At the r2SCAN level, Sr3W2O9 (space group R-3m) shows an energy of formation of -2.91 eV per atom.
At the PBE level, Ti2VIr3Ga3 (space group P63/mmc) shows an energy of formation of -0.60 eV per atom.
At the r²SCAN+rVV10 level, Sc3B5C (space group P-62m) shows a bulk modulus of 211 GPa.
In experiments on RbVF3 (Pm-3m), the volume is 14.63 Å³/atom (diffraction). At the r2SCAN level, RbVF3 (rubidium vanadium fluoride) (space group Pm-3m) shows a volume of 14.6 Å³ per atom.
At the r²SCAN+rVV10 level, Ba2AsO (space group I4/m) shows an energy of formation of -2.08 eV per atom.
According to r2SCAN, AgPdO3 (silver palladium oxide) (space group Im-3) has a volume of 11.1 Å³ per atom.
According to r2SCAN, Sr2GeP4 (space group I-42d) has a density of 3.55 g/cm³, an energy above competing phases of 47 meV/atom and a cohesive energy of 3.80 eV/atom.
At the r²SCAN+rVV10 level, AcOCl (space group P4/nmm) shows an electron mass in the lightest direction of 0.45 mₑ, an electron mass in the heaviest direction of 0.75 mₑ, a density-of-states mass of the electrons of 0.53 mₑ, an electrons' distance to the next band at their edge of 0.96 eV, an electrons' least distance to the next band, among the states near their edge of 0.96 eV and a hole mass in the lightest direction of 1.74 mₑ.
At the r2SCAN level, intermetallic LaFeNi8Ga4 (space group I4/mcm) shows an energy of formation of -0.39 eV per atom.
Experimentally, Nd3Co11B4 (P6/mmm) has a volume of 12.37 Å³/atom (diffraction). According to r2SCAN, Nd3Co11B4 (neodymium cobalt boride) (space group P6/mmm) has a volume of 12.2 Å³ per atom.
According to PBE, BaEuSc2O5 (barium europium scandium oxide) (space group P4/mmm) has an energy of formation of -3.17 eV per atom.
At the r2SCAN level, intermetallic CePtAl4 (space group Cmcm) shows a net moment of 0.00 μB per atom.
At the r2SCAN level, intermetallic LiReOs2 (space group Fm-3m) shows a density of 17.70 g/cm³, an energy above competing phases of 149 meV/atom, a cohesive energy of 6.26 eV/atom and a states at Fermi level of 0.26 per eV per atom.
At the r²SCAN+U level, Hg2CrO4 (mercury chromium oxide) (space group Fd-3m) shows a net moment of 0.00 μB per atom.
At the r²SCAN+rVV10 level, TlFe2Se2 (space group C2/m) shows an energy of formation of -0.33 eV per atom.
In the lab, PuOCl (P4/nmm) shows a volume of 18.22 Å³/atom (diffraction). According to r2SCAN, PuOCl (space group P4/nmm) has a volume of 18.4 Å³ per atom.